Computed values

Calculations on CrFe₅Cu₂ (I4/mmm) with PBEsol+SOC (remark: doubtful) yield a net magnetic moment of 0.80 μB/atom. Calculations on CeAuOS (Cmme) with PBEsol+SOC (remark: doubtful: the run may have ended in a false, metastable or unconverged electronic or spin state) yield a net magnetic moment of 0.21 μB/atom. Calculations on Ba₃FeSn₂O₉ (P-3m1) (uniaxial [11-20] strain of +1.6%, laterally clamped) with PBEsol yield a net magnetic moment of 0.27 μB/atom. Measurements on TiCo2Ge (phase not stated) find a saturation moment per atom of 0.485 μB (at 4.2 or 5 K). With r2SCAN, we obtain for TiCo2Ge (Pm-3m) a net magnetic moment of 0.50 μB/atom. Calculations on ScTa₄Fe₅ (P4/mmm) with optB88-vdW+SOC yield a net magnetic moment of 0.28 μB/atom. Calculations on Fe₄Co₃Mn (Pmmm) with PBEsol (remark: doubtful) yield a net magnetic moment of 0.75 μB/atom. With r2SCAN+D3(BJ), we obtain for FeCoSe (P-3m1) a net magnetic moment of 1.66 μB/atom. Calculations on FePt₂Zn (P4/mmm) ((001) biaxial strain, ε = +2.4%) with PBEsol+SOC yield a net magnetic moment of 0.87 μB/atom. Calculations on CuMoFe2Pt4 (P4/mmm) (+1.5% biaxial strain in the (001) plane) with vdW-DF-cx yield a net magnetic moment of 0.85 μB/atom. Calculations on VZrPt₂S₈ (P3m1) (at p = 1.5 GPa) with r2SCAN+D3(BJ) yield a net magnetic moment of 0.09 μB/atom. Measurements on PtNi3 (Pm-3m) find a saturation moment per atom of 0.415 μB (Cu3Au type, 0 K, ordered state). With WC, we obtain for L12 PtNi3 (Pm-3m) a net magnetic moment of 0.58 μB/atom. Calculations on SrCuO₂ (Cmcm) (uniaxial [010] strain of +2%, laterally clamped) with LDA yield a net magnetic moment of 0.00 μB/atom. Calculations on Rb₂Ag₃CrO₄ (Ibam) with PBE+U yield a net magnetic moment of 0.20 μB/atom. With vdW-DF-cx, we obtain for Sr₂LaRuO₆ (P-1) (in the Ba₂LaRuO₆ lattice) a net magnetic moment of 0.30 μB/atom. With PBEsol, we obtain for TiFe4Ir (F-43m) (spins tetrahedral) a net magnetic moment of 0.00 μB/atom. With r2SCAN, we obtain for CdCrRh4Ga2 (P4/mmm) a net magnetic moment of 0.00 μB/atom. Calculations on CrTi₃C₂N₂ (P-6m2) with PBEsol yield a net magnetic moment of 0.05 μB/atom. Calculations on Sr₃CoBi₂O₉ (P-3m1) with r2SCAN yield a net magnetic moment of 0.09 μB/atom. As measured, CrFeRhGe (alloy, Fm-3m) has a saturation moment per atom of 0.725 μB (3 K, saturation magnetisation from M-H curve). With mBEEF, we obtain for CrFeRhGe (F-43m) a net magnetic moment of 0.76 μB/atom. Calculations on HfTiRhAg₃ (P4mm) with PBEsol yield a net magnetic moment of 0.08 μB/atom. With PBEsol+SOC, we obtain for Na₂VS₂F (C2/m) (at p = 16 GPa) a net magnetic moment of 0.00 μB/atom. With WC, we obtain for wolframite-type ferrous tungstate a net magnetic moment of 0.67 μB/atom. Calculations on perovskite-type Mn₄C (Pm-3m) (+2.4% axial strain in the [001] direction) with LDA (remark: doubtful: the run may have ended in a false, metastable or unconverged electronic or spin state) yield a net magnetic moment of 0.04 μB/atom. Calculations on Co2Sn3 (P-4c2) (+2% biaxial strain in the (001) plane, other dimensions held) with PBEsol (remark: doubtful) yield a net magnetic moment of 0.23 μB/atom.